First-principles data

With r²SCAN, we obtain for Ca(BF4)Br in R3m a volume per atom of 18.5 Å3/atom. With r²SCAN, we obtain for TiVP2 in No. 58 a volume per atom of 15.1 Å3/atom. Calculations on Fr2ScBr5 in No. 123 with r2SCAN+rVV10 yield a volume per atom of 40.2 Å3/atom. Calculations on CsHf2Se6 in No. 71 with r2SCAN+rVV10 yield a volume per atom of 26.0 Å3/atom. With r²SCAN, we obtain for TlAlF4 in No. 123 a volume per atom of 14.0 Å3/atom. Experiment gives it a volume of 14.23 Å³/atom (diffraction). Calculations on Tl2AuNbO4 in No. 123 with r2SCAN+rVV10 yield a volume per atom of 16.1 Å3/atom. Calculations on TmNi2B2C in No. 139 with PBE yield a volume per atom of 10.7 Å3/atom. Calculations on (H3O)2Ca(SO4)2 in No. 2 with r2SCAN+D3 yield a volume per atom of 11.3 Å3/atom. Calculations on Ra2PbMoO6 in R-3 with r²SCAN yield a volume per atom of 16.6 Å3/atom. Calculations on NaCuAl2Te4 in No. 121 with HSEsol yield a volume per atom of 29.7 Å3/atom. With r²SCAN, we obtain for TcO2 in Pbcn a volume per atom of 10.3 Å3/atom. With r²SCAN, we obtain for BaCd(SeO4)2 in No. 150 a volume per atom of 16.1 Å3/atom. With r²SCAN, we obtain for TiPdSn in No. 194 a volume per atom of 17.7 Å3/atom. Calculations on Mn3Si3B2O12 in Ia-3d with r2SCAN+U yield a volume per atom of 8.9 Å3/atom. With r²SCAN, we obtain for GdSc2B6 in No. 191 a volume per atom of 10.8 Å3/atom. With PBE, we obtain for Tl2PdCl4 in No. 123 a volume per atom of 32.7 Å3/atom. In experiments on Tl2PdCl4 (P4/mmm), the volume is 31.39 Å³/atom (diffraction).